First-principles data

Na₂NiCl₂F₂ (C2/m); r²SCAN+U; atomic volume: 16.8 Å³ per atom
Au₄InSn₂Sb (I4/mmm); r2SCAN; atomic volume: 23.0 Å³ per atom
Sc₂In₂S (R3̄m); r2SCAN; atomic volume: 22.6 Å³ per atom
BiAuOSe (P21); r2SCAN; atomic volume: 22.6 Å³ per atom
RbTlCdF₄ (I4mm); r2SCAN; atomic volume: 19.1 Å³ per atom
W₆Fe₇ μ phase; r2SCAN; atomic volume: 13.2 Å³ per atom
VMn₄Ga (C2/m); r2SCAN; atomic volume: 14.3 Å³ per atom
B2 ScPt; r2SCAN; atomic volume: 17.7 Å³ per atom [measured: volume = 17.45 Å³/atom (diffraction)]